Ca3Sc2Ge3O12 garnet: theory against experiment

Volume
- calculated, DFT-r2SCAN: 12.24 Å³/atom
- expt.: 12.24 Å³/atom (diffraction)